Computed values

[r2SCAN] rock-salt BaTe: average volume per atom = 44 Å3/atom [observed: volume = 42.62 Å³/atom (diffraction)]
[PBEsol] MgSnS2 (P4/mmm): average volume per atom = 21 Å3/atom
[EAM (force field)] Ta4NiAl11 (C222), +1% biaxial strain in the (001) plane (remark: doubtful: it relaxed to a cell whose proportions differ from the given one's by over 8%): average volume per atom = 18 Å3/atom
[MACE-MPA-0 (machine-learned potential)] Sc4AlN5 (R-3m): average volume per atom = 11 Å3/atom
[PBEsol+D3] Cu2GaAlTe4 (I-4): average volume per atom = 27 Å3/atom
[PBE+D3] Bi6TeSe5 (P3m1), -1% biaxial strain in the (0001) plane: average volume per atom = 31 Å3/atom
[PBEsol] SrPbTi2O6 (P4/mmm), +1.5% biaxial strain in the (001) plane: average volume per atom = 12 Å3/atom
[MACE-MPA-0 (machine-learned potential)] NaMgBO3 (C2/c): average volume per atom = 10 Å3/atom [observed: volume = 10.02 Å³/atom (295 K, diffraction)]
[r2SCAN] ZrRuN2 (R-3m), at 10 GPa: average volume per atom = 10 Å3/atom
[PBE] InGa2AlO6 (Cm): average volume per atom = 12 Å3/atom
[PET-OMat-S (machine-learned potential)] Re3B (Cmcm), at 6 GPa: average volume per atom = 12 Å3/atom [observed: Re3B (Cmcm) at ambient pressure: volume = 12.21 Å³/atom (diffraction)]
[PBEsol] MnFeNi2 (Pmmm) (remark: not the ground state): average volume per atom = 11 Å3/atom